Al3NPAs (Imm2), ε_biax = -1% in the (001) plane; r²SCAN; lattice parameter a: 3.640 Å; b-axis length: 3.644 Å; unit cell dimension c: 15.31 Å; ρ_calc: 3.284 g/cm^3; mean nearest-neighbour distance: 2.176 Å; shortest N nearest-neighbour distance: 2.017 Å
TiPtSi (F-43m), at 4 GPa; r²SCAN; lattice parameter a: 5.829 Å; ρ_calc: 9.090 g/cm^3; mean nearest-neighbour distance: 2.524 Å; shortest Pt nearest-neighbour distance: 2.524 Å; largest Pt–ligand distance in the first coordination shell: 2.524 Å; volume change: -2.094 %
PdNi2 (Fmmm); r²SCAN; lattice parameter a: 3.744 Å; b-axis length: 3.738 Å; unit cell dimension c: 10.40 Å; ρ_calc: 10.22 g/cm^3; mean nearest-neighbour distance: 2.479 Å; average distance between Pd and its 12 nearest neighbours: 2.632 Å
Ca2Mg3Ga (R-3m); r²SCAN; lattice parameter a: 6.018 Å; unit cell dimension c: 14.76 Å; ρ_calc: 2.397 g/cm^3; mean nearest-neighbour distance: 3.174 Å; average distance between Ca and its 16 nearest neighbours: 3.570 Å
Cu2GeTe3 (Imm2), -1.5% uniaxial strain along [001]; r²SCAN; lattice parameter a: 4.320 Å; b-axis length: 12.70 Å; unit cell dimension c: 5.843 Å; ρ_calc: 6.036 g/cm^3; mean nearest-neighbour distance: 2.563 Å; shortest Ge nearest-neighbour distance: 2.614 Å [observed: Cu2GeTe3 (Imm2): a = 4.212 Å (X-ray powder diffraction, on the paper's own axes); unstrained Cu2GeTe3 (phase not stated): density 5.92 g/cm³]
KNa4CuO2Se (P4/mmm), uniaxial [001] strain of -3%; r²SCAN; lattice parameter a: 4.652 Å; unit cell dimension c: 8.451 Å; ρ_calc: 2.774 g/cm^3; mean nearest-neighbour distance: 2.256 Å; shortest Cu nearest-neighbour distance: 1.762 Å; largest Cu–ligand distance in the first coordination shell: 1.762 Å
RuSn2 (I4/mcm); r²SCAN; lattice parameter a: 6.381 Å; unit cell dimension c: 5.767 Å; ρ_calc: 9.575 g/cm^3; mean nearest-neighbour distance: 2.789 Å; shortest Sn nearest-neighbour distance: 2.789 Å; largest Sn–ligand distance in the first coordination shell: 3.558 Å [observed: a = 6.389, c = 5.693 Å (diffraction)]
In5N4P (R3m); r²SCAN; lattice parameter a: 3.635 Å; unit cell dimension c: 45.47 Å; ρ_calc: 6.330 g/cm^3; mean nearest-neighbour distance: 2.197 Å; shortest P nearest-neighbour distance: 2.448 Å; largest P–ligand distance in the first coordination shell: 2.567 Å
TlCdBiCl6 (P312); r²SCAN; lattice parameter a: 6.976 Å; unit cell dimension c: 6.903 Å; ρ_calc: 4.215 g/cm^3; mean nearest-neighbour distance: 2.719 Å
Sn2ZrSe6 (R-3), -1.2% biaxial strain in the (0001) plane; r²SCAN+D3(BJ); lattice parameter a: 6.553 Å; unit cell dimension c: 18.93 Å; ρ_calc: 5.677 g/cm^3; mean nearest-neighbour distance: 2.700 Å; shortest Se nearest-neighbour distance: 2.699 Å; largest Se–ligand distance in the first coordination shell: 2.711 Å
Sr2AuBiO6 (C2/m), +1.6% biaxial strain in the (010) plane; r²SCAN; lattice parameter a: 11.55 Å; b-axis length: 5.504 Å; unit cell dimension c: 5.237 Å; ρ_calc: 7.306 g/cm^3; mean nearest-neighbour distance: 2.104 Å; shortest Bi nearest-neighbour distance: 2.050 Å
La2AlSi (Amm2); r²SCAN; lattice parameter a: 4.137 Å; b-axis length: 4.607 Å; unit cell dimension c: 11.61 Å; ρ_calc: 4.997 g/cm^3; mean nearest-neighbour distance: 2.897 Å
Ti3Zn2Ga (Cmmm); r²SCAN; lattice parameter a: 4.005 Å; b-axis length: 12.02 Å; unit cell dimension c: 3.806 Å; ρ_calc: 6.237 g/cm^3; mean nearest-neighbour distance: 2.753 Å
open-framework Si (Si24) (Cmcm), uniaxial [010] strain of -0.8%; HSE; lattice parameter a: 3.834 Å; b-axis length: 10.61 Å; unit cell dimension c: 12.71 Å; ρ_calc: 2.165 g/cm^3; mean nearest-neighbour distance: 2.331 Å; shortest Si nearest-neighbour distance: 2.323 Å [observed: Si (Cmcm): a = 3.818, b = 10.692, c = 12.637 Å (powder X-ray diffraction, on the paper's own axes); unstrained Si (Si24, Cmcm): density 2.163 g/cm³]
RuAl2 (Fddd); HSE; lattice parameter a: 4.692 Å; b-axis length: 7.966 Å; unit cell dimension c: 8.749 Å; ρ_calc: 6.298 g/cm^3; mean nearest-neighbour distance: 2.560 Å; shortest Al nearest-neighbour distance: 2.560 Å [observed: a = 4.716, b = 8.011, c = 8.788 Å (powder, X-ray Rietveld refinement, on the paper's own axes), density 6.206 g/cm³ (X-ray)]
ordered Rb0.5Li0.5I (Cmcm); r²SCAN; lattice parameter a: 4.733 Å; b-axis length: 16.23 Å; unit cell dimension c: 8.364 Å; ρ_calc: 3.579 g/cm^3; mean nearest-neighbour distance: 3.003 Å; average distance between Rb and its 6 nearest neighbours: 3.725 Å
ordered Sn0.875Ge0.125 (I-42m); GGA-PBEsol; lattice parameter a: 8.105 Å; unit cell dimension c: 6.306 Å; ρ_calc: 7.244 g/cm^3; mean nearest-neighbour distance: 2.902 Å
Ga3AlAs3Sb (R3m); r²SCAN; lattice parameter a: 4.095 Å; unit cell dimension c: 40.15 Å; ρ_calc: 4.979 g/cm^3; mean nearest-neighbour distance: 2.475 Å; shortest Sb nearest-neighbour distance: 2.569 Å; largest Sb–ligand distance in the first coordination shell: 2.665 Å
AgInCl4 (I-4); r²SCAN (remark: doubtful: two programs disagree under PBEsol); lattice parameter a: 5.625 Å
GaAl2N3 (Immm), at 2 GPa; r²SCAN; lattice parameter a: 2.893 Å; b-axis length: 4.092 Å; unit cell dimension c: 8.684 Å; ρ_calc: 5.354 g/cm^3; mean nearest-neighbour distance: 2.020 Å; shortest Al nearest-neighbour distance: 2.007 Å
AlBAs2 (P-4m2), ε_biax = +0.5% in the (001) plane; r²SCAN; lattice parameter a: 3.678 Å; unit cell dimension c: 5.400 Å; ρ_calc: 4.266 g/cm^3; mean nearest-neighbour distance: 2.228 Å; shortest B nearest-neighbour distance: 2.170 Å; largest B–ligand distance in the first coordination shell: 2.170 Å
La3Bi2Te (Immm); r²SCAN; lattice parameter a: 4.676 Å; b-axis length: 6.604 Å; unit cell dimension c: 14.01 Å; ρ_calc: 7.387 g/cm^3; mean nearest-neighbour distance: 3.294 Å
Y2Sc3In2N7 (R3m); HSE; lattice parameter a: 3.302 Å; unit cell dimension c: 55.75 Å; ρ_calc: 6.059 g/cm^3; mean nearest-neighbour distance: 2.308 Å; shortest Sc nearest-neighbour distance: 2.266 Å; largest Sc–ligand distance in the first coordination shell: 2.299 Å
CeScSi (I4/mmm); GGA-PBEsol; lattice parameter a: 4.172 Å; unit cell dimension c: 15.57 Å; ρ_calc: 5.222 g/cm^3; mean nearest-neighbour distance: 2.914 Å [observed: a = 4.3, c = 15.8 Å (single crystal, single-crystal X-ray photographs)]
Mg2ZnCdPt2O8 (Imm2), uniaxial [010] strain of +0.5%; r²SCAN; lattice parameter a: 6.015 Å; b-axis length: 6.259 Å; unit cell dimension c: 8.635 Å; ρ_calc: 7.607 g/cm^3; mean nearest-neighbour distance: 2.012 Å; shortest Mg nearest-neighbour distance: 2.027 Å
C3S2 (Cmce), at 2 GPa; HSE06+D3; lattice parameter a: 5.936 Å; b-axis length: 5.027 Å; unit cell dimension c: 12.60 Å; ρ_calc: 1.769 g/cm^3; mean nearest-neighbour distance: 1.378 Å; shortest S nearest-neighbour distance: 1.540 Å
Be4IrAl (F-43m); r²SCAN; lattice parameter a: 6.094 Å; ρ_calc: 7.490 g/cm^3; mean nearest-neighbour distance: 2.277 Å
BN (Fmm2), -1% biaxial strain in the (010) plane; r²SCAN+rVV10; lattice parameter a: 2.479 Å; b-axis length: 6.524 Å; unit cell dimension c: 4.286 Å; ρ_calc: 2.378 g/cm^3; mean nearest-neighbour distance: 1.430 Å; shortest B nearest-neighbour distance: 1.430 Å [observed: unstrained BN (phase not stated): density 2.2 g/cm³ (vapour-deposited, anisotropic)]
NbNi4Al5 (P4/mmm); r²SCAN; lattice parameter a: 2.863 Å; unit cell dimension c: 15.48 Å; ρ_calc: 6.054 g/cm^3; mean nearest-neighbour distance: 2.513 Å
Pd2Ag2Ga (Fmmm); GGA-PBEsol; lattice parameter a: 4.077 Å; b-axis length: 4.089 Å; ρ_calc: 10.88 g/cm^3; mean nearest-neighbour distance: 2.685 Å; average distance between Ga and its 12 nearest neighbours: 2.682 Å
Nb4Al3 (P6/mmm); r²SCAN; lattice parameter a: 5.181 Å; unit cell dimension c: 5.047 Å; ρ_calc: 6.405 g/cm^3; mean nearest-neighbour distance: 2.630 Å
rock-salt ScN; r²SCAN; lattice parameter a: 4.510 Å; ρ_calc: 4.270 g/cm^3; mean nearest-neighbour distance: 2.255 Å [observed: a = 4.496 Å (face-centred cubic), density 4.21 g/cm³ (B1)]